Calculated properties

## ZrSn3Te5Se3 (P1)
rev-vdW-DF2 results
remark: doubtful: it includes the strain energy of another functional's geometry
formation enthalpy: -0.37 eV/atom

## Ta6CN5 (Amm2)
HSE results
formation enthalpy: -1.18 eV/atom

## SiGe3S4Se4 (P1)
rVV10 results
formation enthalpy: -0.36 eV/atom

## V5Ru3 (Cmmm)
PET-OMat-S (machine-learned potential) results
formation enthalpy: -0.30 eV/atom

## Ga2AsPSe6Te2 (P1)
DFT-LDA results
remark: doubtful: it includes the strain energy of another functional's geometry
formation enthalpy: -0.14 eV/atom

## AgIO3 (R3m)
DFT-LDA results
formation enthalpy: -0.41 eV/atom
measured: AgIO3 (Pca21): formation enthalpy = -171 kJ/mol (at 298 K, from a thermochemical table)

## Ta4GaZnC2 (P-6m2)
r²SCAN results
formation enthalpy: -0.53 eV/atom

## Ag2CuAsSe4 (I-4)
r²SCAN results
formation enthalpy: -0.14 eV/atom

## HfTi2CuAu2Al3 (Amm2)
GGA-PBEsol results
formation enthalpy: -0.45 eV/atom

## YSc2In2N5 (R-3m)
PET-OMAD-S+D3(BJ) (machine-learned potential) results
formation enthalpy: -1.24 eV/atom

## Hf2B3C (Imm2)
DFT-LDA results
formation enthalpy: -0.76 eV/atom

## YSi2TaO8 (I-4m2)
HSE results
remark: doubtful: it includes the strain energy of another functional's geometry
formation enthalpy: -3.08 eV/atom

## InSbV2O8 (P2)
GGA-PBEsol results
formation enthalpy: -1.93 eV/atom

## Li3Hg2In3Te8 (P-4)
SevenNet-l3i5 (machine-learned potential) results
formation enthalpy: -0.53 eV/atom

## TaVB4 (P6/mmm)
HSE results
remark: doubtful: it includes the strain energy of another functional's geometry
formation enthalpy: -0.76 eV/atom

## Zr2VRe (R-3m)
optB86b-vdW results
remark: doubtful: it includes the strain energy of another functional's geometry
formation enthalpy: -0.09 eV/atom

## Ca2Ag5AuGa4 (Immm)
r2SCAN+SOC results
formation enthalpy: -0.30 eV/atom

## SrPd4Ag (F-43m)
r2SCAN+SOC results
formation enthalpy: -0.34 eV/atom

## Tl2BaSn2Te4 (C2/m)
HSE results
formation enthalpy: -0.65 eV/atom

## Ni2Bi (Fd-3m)
r²SCAN results
formation enthalpy: 0.31 eV/atom

## Fe3RuAl8 (Immm)
GGA-PBEsol results
remark: doubtful: it relaxed to a cell whose proportions differ from the given one's by over 8%
formation enthalpy: -0.44 eV/atom

## TeSe3O8 (Ama2)
r2SCAN+D3(BJ) results
formation enthalpy: -0.81 eV/atom

## AlB2-type MgB2
r²SCAN results
formation enthalpy: -0.18 eV/atom
measured: formation enthalpy = -51.5 kJ/mol (calorimetry)

## YInSc2Te2 (P4mm)
PET-OMat-S (machine-learned potential) results
formation enthalpy: -0.62 eV/atom